## Si [P21/m]
r2SCAN+SOC results
band gap Eg including spin-orbit coupling (r2SCAN): 1.01 eV
expt.: Si (adamantine, Fd-3m): band gap = 1.12 eV (300 K)

## AgPdTe2 [Pmma]
r2SCAN results
average Bader volume per Ag atom: 19.2 Å^3
average Bader volume per Pd atom: 17.8 Å^3
average Bader volume per Te atom: 28.5 Å^3

## AgPt2Se4 [P2/m]
r2SCAN+SOC results
spin splitting of the valence band: 0.00 meV
spin-splitting parameter α of the valence band: 0.00 eV Å
SOC-induced conduction-band spin splitting: 0.00 meV
spin-splitting parameter α of the conduction band: 0.00 eV Å

## Pd14CuAg [Amm2]
r2SCAN results
calculated energy band gap: 0.00 eV

## C20H15BrN2OS [P-1]
r2SCAN+rVV10 shifted to the HSE06 gap results
RI (long-wavelength limit): 1.86
electronic dielectric constant: 3.44
real refractive index (589 nm): 1.92
Δn(λ → ∞): 0.219
optical birefringence at 589 nm: 0.249
Abbe's number: 16

## NbNiGe2 [P4/nmm]
r2SCAN results
maximum integrated spin magnetization within an atomic sphere: 0.44 μB

## LaYCo2 [Amm2]
r2SCAN results
principal EFG component Vzz at the La site: 7.45 ×10²¹ V/m²
η of the EFG at La: 0.43
magnitude of e²qQ/h at the La site: 37.1 MHz
highest pure quadrupole resonance frequency of lanthanum: 7.81 MHz
principal EFG component Vzz at the Y site: 3.60 ×10²¹ V/m²
η of the EFG at Y: 0.50

## MnNiPdPt [Pmmm]
r2SCAN results
wavelength of the reflectance dip: 660 nm
reflectivity at the dip wavelength: 54 %

## Sr3CaPd8 [R3m]
r2SCAN results
absorption cross section per unit volume of a small sphere in water from 400 to 700 nm: 21 μm²/μm³
absorption cross section per unit volume of a small sphere in water from 700 to 1350 nm: 4.6 μm²/μm³

## Sr2Ag2BiAs [P-6m2]
r2SCAN+rVV10 results
solar absorptance αs (opaque): 58 %
visible light transmission (VLT) through a 10 nm film: 22 %
width of the photon-energy range with hyperbolic dispersion: 0.00 eV
average interband contribution to Im(ε) in the 800–2500 nm range: 4.8

## BaHfN2 [I-42d]
r2SCAN results
calculated energy band gap: 2.66 eV
expt.: BaHfN2 (P4/nmm): band gap = 2.17 eV (polycrystal, optical absorption edge)

## Ca2Cu3Zn2 [C2/m]
r2SCAN results
shear modulus μ: 23.9 GPa
modulus of elasticity: 63.2 GPa
lateral contraction ratio ν: 0.32
ρ_calc: 5.10 g/cm³
modulus of hydrostatic compression: 57.4 GPa
elastic anisotropy index Aᵁ: 2.0